crystal  space group  system  functional  remark  result  measured
Cs2HgSe2  #55  on the r2SCAN+rVV10 structure  G0W0@PBE  -  computed minimum vertical gap between the valence and conduction bands 3.53 eV  optical gap = 3.0 eV (at an unstated temperature, by diffuse reflectance, on a powder)
beryllium aluminum silicate  #192  -  BLYP  -  formation energy per atom -3.0 eV atom⁻¹  formation enthalpy = -9007 kJ/mol (beryl, 298 K)
Al4W  #8  -  r2SCAN  -  magnetic moment 0.0 μ_B/atom  -
perovskite KCoF3  Pm-3m  -  PBE+D3  -  formation energy per atom -2.2 eV atom⁻¹  -
C14 Fe2Nb  -  -  LAK  -  formation energy per atom 0.0 eV atom⁻¹  formation enthalpy = -61.505 kJ/mol (298 K)
hexagonal GePd2  #189  -  PBE  -  atomic volume 15 Å³/atom  -
Zn2GeO4  R-3  on the r2SCAN structure  G0W0@r2SCAN, plus r2SCAN's shift by spin-orbit coupling  -  computed minimum vertical gap between the valence and conduction bands 4.88 eV  band gap = 4.9 eV (300 K)
EuKPSe4  #11  on the r2SCAN+rVV10 structure  LC-ωPBE  -  computed minimum vertical gap between the valence and conduction bands 6.70 eV  optical gap = 1.88 eV (at an unstated temperature)
platinum diselenide  #164  -  PBE  it relaxed far from the starting structure  atomic volume 27 Å³/atom  volume = 20.18 Å³/atom (diffraction)
melilite-type strontium magnesium disilicate  -  on the r2SCAN structure  G0W0@r2SCAN  -  computed band gap 7.7 eV  optical gap = 7.0 eV (roughly, between 10 K and room temperature, from the excitation spectra of Eu²⁺)
Cs2Ge3Te8Zn  #19  on the r2SCAN+rVV10 structure  G0W0@r2SCAN, plus r2SCAN's shift by spin-orbit coupling  -  computed minimum vertical gap between the valence and conduction bands 1.33 eV  band gap = 1.07 eV (orthorhombic)
CsCl-type iron monoaluminide  -  -  vdW-DF3-opt2  -  magnetic moment 0.3 μ_B/atom  -
SrCd2Sb2  P-3m1  -  r2SCAN  -  atomic volume 31 Å³/atom  volume = 30.04 Å³/atom (diffraction)
CdI6Tl4  #128  on the r2SCAN+rVV10 structure  evGW0  -  computed band gap 3.4 eV  band gap = 2.8 eV
BaO12Sm2Ti4  #6  -  PBEsol  -  atomic volume 12 Å³/atom  -
Ba2Cu3NaS5  #12  -  r2SCAN-L  -  atomic volume 21 Å³/atom  volume = 21.12 Å³/atom (150 K, diffraction)
CsCl-type AuSc  -  -  vdW-DF2  -  formation energy per atom -0.8 eV atom⁻¹  formation enthalpy = -152 kJ/mol
Sr2YbNbO6  P21/c  -  revPBE+D3  -  atomic volume 14 Å³/atom  volume = 13.83 Å³/atom (295 K, diffraction)
orthorhombic praseodymium scandate  -  on the r2SCAN structure  CAM-B3LYP  4f levels left out  computed band gap 9.3 eV  band gap = 4.74 eV
ScAg2  I4/mmm  -  PBE  -  formation energy per atom -0.3 eV atom⁻¹  -
rock-salt SnTe  Fm-3m  -  r2SCAN0  -  cell parameter a 6.351 Å  a = 6.33 Å (rock-salt, 300 K)
BaI4O12Pd  #1  -  r2SCANh  -  computed band gap 3.4 eV  band gap = 1.97 eV (UV-vis diffuse reflectance)
scheelite-type sodium periodate  #88  -  HSE06+D3  -  formation energy per atom -0.6 eV atom⁻¹  formation enthalpy = -429.28 kJ/mol (298 K)
nickel niobate  #60  -  r2SCAN  -  Ni spin moment 1.64 μ_B  -